| crystal | space group | case | theory | volume [Å3/atom] | measured |
|---|---|---|---|---|---|
| Sr8IrRu3 | Pm-3m | - | PET-OMat-S (machine-learned potential) | 32.2 | - |
| NaNbO3 | P4mm | - | SCAN | 12.7 | NaNbO3 (Pbcm): volume 11.88 Å³/atom (diffraction) |
| barium indium oxide Ba2In2O5 | I-42m | - | DFT-r2SCAN | 17.4 | Ba2In2O5 (Ima2): volume 16.97 Å³/atom (diffraction) |
| GeC | P-6m2 | - | DFT-r2SCAN | 11.1 | - |
| InAsS4 | I-4 | - | TM | 24.9 | - |
| Te3SeO8 | C2 | at 8 GPa | DFT-r2SCAN | 12.9 | Te3SeO8 (P-1) at ambient pressure: volume 14.64 Å³/atom (diffraction) |
| ordered Mg0.5Zn0.5PbBr4 | C2/m | -4.5% uniaxial strain along [010] | optB88-vdW | 29.3 | - |
| AlAsO4 | F-43m | - | PET-OMAD-S (machine-learned potential) | 20.6 | AlAsO4 (P3121): volume 13.68 Å³/atom (diffraction) |